1:2 ordered perovskite Ba3MgNb2O9 was studied in PBE+D3, where its lattice constant a equals 5.781 Å and its lattice constant c equals 7.095 Å. Experiment gives it a = 5.775, c = 7.088 Å (diffraction). Within SCAN, alpha-GeTe (No. 160) is found to have a volume of 26.6 Å³ per atom. Experimentally, GeTe (Fm-3m) has a volume of 27.27 Å³/atom (diffraction).